Calculated properties

Within DFT-PBEsol, H6 Pt1 Rb2 in Fm-3m is found to have a lowest zone-centre optic mode frequency (negative when imaginary) of 76.29 1/cm, an average ε_∞ of 2.804, a n_∞ (orientational average) of 1.675 and an optical anisotropy Δn (n_e − n_o) of 0.000.
Within DFT-PBE, Al2PAs in P-4m2 is found to have an average volume per atom of 22.2 Å³ per atom.
Within DFT-PBE, Mg1 O3 Zn2 in Imm2 (remark: doubtful: it includes the strain energy of another functional's geometry) is found to have a ΔH_f of -1.81 eV per atom.
In experiments on LaAlO3 (R-3c), the band gap is 5.6 eV (single crystal, optical measurement). Within DFT-HSE06, cubic perovskite lanthanum aluminum oxide is found to have a calculated smallest direct gap of 5.053 eV.
Al2 Bi1 Sb1 in R3m was studied in DFT-HSE06, where its calculated bandgap energy equals 1.17 eV.
Within DFT-PBE, ordered Ge1.5Si1.5N4 in R3 (-1% biaxial strain in the (0001) plane) is found to have a ⟨σ_∥⟩ (tension positive) of -5.070 GPa.
Within r²SCAN+rVV10, ordered FeS0.5Se0.5 in P4/nmm (remark: doubtful) is found to have a DOS within ~0.2 eV of E_F of 0.615 states/eV per atom.
Within PET-OMat-S (machine-learned potential), ordered Sn0.5Si0.5O2 in I41/a is found to have an average volume per atom of 10.1 Å³ per atom.
Within DFT-PBEsol, Ag1 F8 Fe1 Rb4 in C2/m (remark: not the ground state) is found to have a d_max from Fe to its first coordination shell of 2.116 angstrom.
ordered Sc0.5Al0.5N in R-3m was studied in vdW-DF-cx, where its calculated bandgap energy equals 0.50 eV.
Within DFT-PBE, Al1 As2 B1 in P3m1 is found to have a θ_D from elastic constants of 462.3 K.
Pb2SbPO6 in Pmm2 was studied in DFT-PBEsol, where its directional harmonic mean hole mass ⟨1/m_h*⟩⁻¹ equals 1.448 m0.